Calculated properties

W₄MoN₅ [P6̄m2, No. 187] was studied in MACE-MPA-0 (machine-learned potential), where its volume equals 9.9 Å3/atom. Ge3Si5 [Cm] (at 4 GPa) was studied in SevenNet-l3i5 (machine-learned potential), where its volume equals 20.6 Å3/atom. CsKCl₂ [R3̄m, No. 166] (at 4 gigapascals) was studied in DFT-PBEsol, where its volume equals 30.1 Å3/atom. Within GFN1-xTB (tight binding), Co3NiSi8 [Pm-3m] (+1% uniaxial strain along [110]) is found to have a volume of 13.9 Å3/atom. Within vdW-DF-cx, ZnSiN₂ [P6̄m2, No. 187] is found to have a volume of 11.5 Å3/atom. Li₂NbTaO₆ [R3, No. 146] was studied in DFT-PBE, where its volume equals 11.5 Å3/atom. PtNiCu₄Ga₄ [P4mm, No. 99] was studied in PW91, where its volume equals 13.8 Å3/atom. Within DFT-PBE, Sc3AlO6 [R3] is found to have a volume of 11.1 Å3/atom. Within r2SCAN+D3(BJ), AlB3N4 [Imm2] (at 1.5 GPa) is found to have a volume of 9.9 Å3/atom. Within DFT-PBEsol, Hf₃Ta₃BC₅ [Cm, No. 8] (+1.6% biaxial strain parallel to (001)) is found to have a volume of 12.0 Å3/atom. Within MACE-MPA-0 (machine-learned potential), NaLiNb₂O₆ [R3, No. 146] is found to have a volume of 12.0 Å3/atom. LuAuGe [P6₃mc, No. 186] was studied in DFT-PBEsol, where its volume equals 19.5 Å3/atom. When it is measured, the volume is 19.68 Å³/atom (diffraction). GeSi3 [Pmn21] (+0.75% biaxial strain in the (001) plane) was studied in GFN1-xTB (tight binding), where its volume equals 22.7 Å3/atom. La₃YO₆ [P3m1, No. 156] (uniaxial strain ∥ [11̄00]: -2%) was studied in DFT-PBE, where its volume equals 16.0 Å3/atom. ThB₁₂ [Fm3̄m, No. 225] (+2.4% biaxial strain parallel to (111)) was studied in DFT (r2SCAN), where its volume equals 8.8 Å3/atom. Within PET-OMat-S+D3(BJ) (machine-learned potential), Sc7InN8 [P2/m] (-3% biaxial strain in the (001) plane) is found to have a volume of 10.9 Å3/atom. Within PBE+D3(BJ), WTiO4 [P-6m2] is found to have a volume of 11.4 Å3/atom. HgZnS2 [P3m1] (at 2 GPa) was studied in DFT-PBEsol, where its volume equals 21.5 Å3/atom. Ga₂AlSb₃ [Cc, No. 9] was studied in PET-OMat-S (machine-learned potential), where its volume equals 30.1 Å3/atom. RbKAl2Br8 [Cmmm] was studied in DFT-PBEsol, where its volume equals 31.7 Å3/atom. GaAlNAs [R3m, No. 160] (+1.5% biaxial strain parallel to (0001)) was studied in DFT-PBEsol, where its volume equals 16.9 Å3/atom. Sn₃Si₅ [R3m, No. 160] (-1% biaxial strain parallel to (0001)) was studied in PET-OMat-S (machine-learned potential), where its volume equals 25.5 Å3/atom. Zn₂SSe [R3m, No. 160] was studied in DFT (LDA), where its volume equals 19.9 Å3/atom. Cs₂Rb₂Co₂O₅ [C2/c, No. 15] was studied in PBE+U, where its volume equals 21.7 Å3/atom. Within DFT-PBEsol, rhombohedral Al4C3 [R-3m] (-2% uniaxial strain along [0001]) is found to have a volume of 11.3 Å3/atom. When unstrained Al4C3 (R-3m) is measured, the volume is 11.42 Å³/atom (diffraction). Within DFT-PBE, ε-W₂C (+3% biaxial strain parallel to (0001)) is found to have a volume of 13.0 Å3/atom. Within DFT-PBE, Ti₄C₃N [R3̄m, No. 166] (+1.5% biaxial strain parallel to (0001)) is found to have a volume of 10.3 Å3/atom. Within DFT-PBEsol, LaLiH₂F₂ [R3m, No. 160] (at 8 gigapascals) is found to have a volume of 10.6 Å3/atom. Within DFT (r2SCAN), Hf₅Ga₃ [P6₃/mcm, No. 193] (-2.4% biaxial strain parallel to (0001)) is found to have a volume of 18.7 Å3/atom. In the lab, unstrained Hf5Ga3 (P63/mcm) shows a volume of 19.48 Å³/atom (diffraction). ZrSiC₂ [P6₃mc, No. 186] was studied in DFT-PBE, where its volume equals 13.5 Å3/atom. ScGaN₂ [P3m1, No. 156] was studied in PET-OMat-S (machine-learned potential), where its volume equals 13.2 Å3/atom. Al₅P₂As₃ [Imm2, No. 44] was studied in DFT (r2SCAN), where its volume equals 21.9 Å3/atom.